Calculated properties

aluminum antimonide (space group R-3m) (under an applied pressure of 2 GPa) was studied in r2SCAN meta-GGA, where its stiffness matrix element C44 equals 8.82 GPa.
Within r2SCAN meta-GGA, VFeBa2O6 (space group P4/mmm) is found to have a magnetic moment per atom of 0.46 Bohr magnetons per atom.
chernovite (yttrium arsenate) was studied in DFT (PBE), where its formation energy equals -2.39 eV/atom.
cubic lanthanum gallate was studied in DFT (PBE), where its mean atomic volume equals 12.0 A^3/atom. As measured, LaGaO3 (Pnma) has a volume of 11.74 Å³/atom (diffraction).
Within DFT (PBEsol), TaAlZn2O6 (space group Fm-3m) is found to have a formation energy of -1.91 eV/atom.
NbCu3Se3S (space group R3m) (-1% biaxial strain parallel to (11-20)) was studied in PET-MAD-S 1.6 (machine-learned potential), where its E_strained − E_unstrained equals 1.118 meV atom⁻¹ and its average in-plane normal stress (+ tensile, − compressive) equals -0.791 GPa.
Within MACE-MPA-0 (machine-learned potential), Al2BiLaO6 (space group P4/mmm) (remark: without LO-TO splitting) is found to have a maximum zone-center phonon frequency (no LO-TO splitting) of 687 cm⁻¹.
zinc(II) oxide (space group R-3m) (with the lattice vectors of NiO) was studied in DFT (PBEsol), where its bulk modulus B equals 301 GPa. As measured, unstrained ZnO (4-coordinated) has a bulk modulus of 142.6 GPa.
Within revPBE+D3(BJ), Ga3InSe4 (space group P3m1) (-1.2% uniaxial deformation along [11-20]) is found to have a mean atomic volume of 25.7 A^3/atom.
Within DFT (PBE), B2 AlIr (space group Pm-3m) is found to have a Fermi velocity averaged over the Fermi surface of 3.803 10⁵ m/s and a stiffness matrix element C44 of 126.7 GPa.
Cd3S2Se (space group P3m1) was studied in DFT (PBE), where its bulk modulus B equals 50 GPa.
Ni2RuSi6 (space group I4/mmm) was studied in DFT-LDA (remark: doubtful: it includes the strain energy of another functional's geometry), where its formation energy equals -0.45 eV/atom.
Hf2Rh3Zn3 (space group P4mm) (+1.5% biaxial strain in the (001) plane) was studied in DFT (PBE), where its electronic density of states near the Fermi level (within about 0.2 eV) equals 0.464 states/eV per atom, its E_strained − E_unstrained equals 3.625 meV atom⁻¹ and its average in-plane normal stress (+ tensile, − compressive) equals 2.320 GPa.
NiPdGe2 (space group Pmn21) (+3.6% biaxial strain parallel to (001)) was studied in DFT (PBE), where its electronic density of states near the Fermi level (within about 0.2 eV) equals 0.307 states/eV per atom, its E_strained − E_unstrained equals 18.46 meV atom⁻¹ and its average in-plane normal stress (+ tensile, − compressive) equals 4.995 GPa.
Ga2InNAs2 (space group P3m1) was studied in DFT (PBE), where its electronic density of states near the Fermi level (within about 0.2 eV) equals 0.129 states/eV per atom.
Within DFT (PBEsol), Sn2HfGeO8 (space group Pmmm) is found to have a mean atomic volume of 11.6 A^3/atom.
Within r2SCAN meta-GGA, a sheet of BiHfCl (biaxial strain ε_∥ = +2%) is found to have an electronic density of states near the Fermi level (within about 0.2 eV) of 0.575 states/eV per atom and a mean in-plane 2D stress (positive = tensile) of 1.938 N/m.
Cd2MgS3 (space group Pmn21) was studied in DFT-LDA, where its average electron effective mass equals 0.17 mₑ.
VK2CS (space group P-6m2) was studied in r2SCAN meta-GGA, where its magnetic moment per atom equals 0.32 Bohr magnetons per atom.
Ge2In2Te5 (space group P-3m1) was studied in rVV10, where its mean atomic volume equals 30.8 A^3/atom.
Al6Se7 (space group P21/m) (+2% biaxial strain in the (100) plane) was studied in DFT (PBE), where its E_strained − E_unstrained equals 4.654 meV atom⁻¹ and its average in-plane normal stress (+ tensile, − compressive) equals 1.755 GPa.
CdCuPI (space group Pmm2) (under an applied pressure of 1 GPa) was studied in r2SCAN meta-GGA, where its mean atomic volume equals 25.8 A^3/atom.
Within DFT (PBEsol), B2 TlMg (space group Pm-3m) (+0.75% biaxial strain parallel to (001)) is found to have a calculated E_gap of 0.00 eV. Experimentally, unstrained TlMg (Pm-3m) has a band gap of 0 eV (a metal, no gap).
Within PBE+D3(BJ), Ga3InSe2S2 (space group P3m1) (+3% biaxial strain parallel to (0001)) is found to have an average electron effective mass of 0.09 mₑ.
TiHfSi2O8 (space group I-4m2) (+1.2% biaxial strain parallel to (001)) was studied in DFT (PBEsol) (remark: doubtful), where its average electron effective mass equals 3.52 mₑ.
Within r²SCAN+D3(BJ)-ATM, Bi4O3Se3 (space group C2) is found to have a formation energy of -0.72 eV/atom.
PbSi7C8 (space group Pm) was studied in r2SCAN meta-GGA (remark: without LO-TO splitting), where its maximum zone-center phonon frequency (no LO-TO splitting) equals 945 cm⁻¹.
Ga3PAs2 (space group Cm) (-2.4% uniaxial deformation along [001]) was studied in DFT (PBE), where its longest Ga–X distance (X = first-shell neighbor) equals 2.488 Å and its average Poisson strain equals 0.648 %.
Within DFT-LDA, AlBN2 (space group P3m1) is found to have a harmonic mean of the directional hole effective masses of 0.990 mₑ.
Within MACE-MPA-0 (machine-learned potential), AlGa4Sb5 (space group I-4) is found to have a wavenumber of the lowest-lying optical phonon at the Brillouin zone centre (negative if imaginary) of 68.95 cm⁻¹.
Within LAK, dicopper tin trisulfide (space group Cm) (Cm ordered phase) is found to have an electronic density of states near the Fermi level (within about 0.4 eV) of 0.315 states/eV per atom.
Within MACE-MPA-0 (machine-learned potential), Sn2Cd3Pt3 (space group Pm) (remark: doubtful: it relaxed to a cell whose proportions differ from the given one's by over 8%) is found to have a mean atomic volume of 20.5 A^3/atom.